Calculations on orthorhombic strontium titanium molybdenum oxide Sr5Ti4MoO15 [Cmmm, No. 65] with r2SCAN+U yield a heat of formation of -3.29 eV atom⁻¹.
Calculations on orthorhombic La-Co-In compound La2Co2In [Cmmm, No. 65] with r2SCAN meta-GGA yield a heat of formation of -0.24 eV atom⁻¹.
Calculations on orthorhombic calcium peroxide [Cmcm, No. 63] with r2SCAN meta-GGA yield a heat of formation of -2.09 eV atom⁻¹. Experiment gives CaO2 (I4/mmm) a formation enthalpy of -661 kJ/mol (298 K).
Calculations on monoclinic sodium rhodium uranium sulfide Na3Rh2US6 [C2/m, No. 12] with r2SCAN meta-GGA yield a heat of formation of -1.21 eV atom⁻¹.
With r2SCAN meta-GGA, we obtain for Ti4VSi3 [I4/mcm] a heat of formation of -0.78 eV atom⁻¹.
With r2SCAN meta-GGA, we obtain for orthorhombic calcium cobalt silicide CaCo3Si2 [Imma, No. 74] a heat of formation of -0.40 eV atom⁻¹.
With r2SCAN meta-GGA, we obtain for orthorhombic magnesium cobalt boride MgCo4B4 [Cmme, No. 67] a heat of formation of -0.26 eV atom⁻¹.
With r2SCAN+U, we obtain for CuFeCr2O7 [P1] a heat of formation of -1.59 eV atom⁻¹.
With r2SCAN meta-GGA, we obtain for orthorhombic rubidium nickel sulfide Rb2Ni3S4 [Fmmm, No. 69] a heat of formation of -0.88 eV atom⁻¹.
With r2SCAN meta-GGA, we obtain for triclinic AuGe12Si16P3 [P1, No. 1] a heat of formation of 0.03 eV atom⁻¹.
With r2SCAN meta-GGA, we obtain for rhombohedral strontium manganese sulfide SrMn4S8 [R-3m, No. 166] a heat of formation of -1.06 eV atom⁻¹.
With r2SCAN meta-GGA, we obtain for monoclinic Zr-Ti-Ir compound ZrTi4Ir [C2/m, No. 12] a heat of formation of -0.38 eV atom⁻¹.
With r2SCAN meta-GGA, we obtain for L12 UTl3 a heat of formation of -0.04 eV atom⁻¹. In the lab, UTl3 (Pm-3m) shows a formation enthalpy of -60.2 kJ/mol, or -0.156 eV/atom (AuCu3 type, 298 K, dynamic differential calorimetry).
Calculations on triclinic ferric arsenate [P-1, No. 2] with r2SCAN+U yield a heat of formation of -1.54 eV atom⁻¹. Experiment gives FeAsO4 (P21/c) a formation enthalpy of -899 kJ/mol (298.15 K, calorimetry).
Calculations on monoclinic titanium monoxide [Cm, No. 8] with r2SCAN+U yield a heat of formation of -2.55 eV atom⁻¹. Measurements on TiO (phase not stated) find a formation enthalpy of -520 kJ/mol.
Calculations on orthorhombic yttrium copper germanide Y3Cu2Ge3 [Cmcm, No. 63] with r2SCAN meta-GGA yield a heat of formation of -0.77 eV atom⁻¹.
With r2SCAN+rVV10, we obtain for hexagonal yttrium manganese antimonide Y6MnSb2 [P-62m, No. 189] a heat of formation of -0.71 eV atom⁻¹.
Calculations on Ba2Bi2CuZnF14 [C2/c] with r2SCAN+U yield a heat of formation of -2.96 eV atom⁻¹.
Calculations on La4RhSn8 [Pmm2] with r2SCAN meta-GGA yield a heat of formation of -0.74 eV atom⁻¹.
Calculations on V6C2N [P-31m] with r2SCAN meta-GGA yield a heat of formation of -0.75 eV atom⁻¹.
With r2SCAN+U, we obtain for Zn2MnSbO6 [P21/m] a heat of formation of -1.72 eV atom⁻¹.
Calculations on tetragonal lanthanum thorium oxide La2Th2O7 [P-4m2, No. 115] with r2SCAN meta-GGA yield a heat of formation of -3.90 eV atom⁻¹.
With r2SCAN meta-GGA, we obtain for rhombohedral Mn-Ni-Sn compound Mn3Ni3Sn2 [R3m, No. 160] a heat of formation of -0.18 eV atom⁻¹.
Calculations on tetragonal Fe-Ni compound Fe3Ni2 [P4/mmm, No. 123] with r2SCAN meta-GGA yield a heat of formation of -0.07 eV atom⁻¹.